DFT results

Q: What does hybrid DFT (HSE06) give for Cu₃Ag₃Sn₃GeSi₆P₁₂ (R3m)?
A: The ΔEf is -0.16 eV per atom.

Q: What does DFT (r2SCAN) give for the (0001) surface of Lu2NiB3C3Bi (R3) (no spin)?
A: The surface energy σ is 1.36 J m-2.

Q: What does r²SCAN+D4 give for Bi₂AlTe₃ (P-3m1)?
A: The net spin moment is 0.00 μB/atom.

Q: What does DFT (r2SCAN) give for Be₅Ga₂N₂S₅ (R3m)?
A: The mass density is 3.31 g/cm³, the E_compound − E_competing phases is 63 meV per atom and the E_coh is 4.52 eV per atom.

Q: What does DFT (r2SCAN) give for Cs₄AgCl₃ (Pm-3m)?
A: The ΔEf is -1.62 eV per atom.

Q: What does hybrid DFT (HSE06) give for ZnGa₄As₄S (Imm2)?
A: The calculated VBM–CBM gap is 1.55 eV.

Q: What does DFT (r2SCAN) give for the (201) surface of PtSnO4 (P21212)?
A: The surface energy σ is 1.89 J m-2.

Task: estimate the DFT (r2SCAN) result for TaSbO4 (C2/c).
Answer: V/N 13.2 Å³/atom
When TaSbO4 (Pnna) is measured, the volume is 13.37 Å³/atom (diffraction).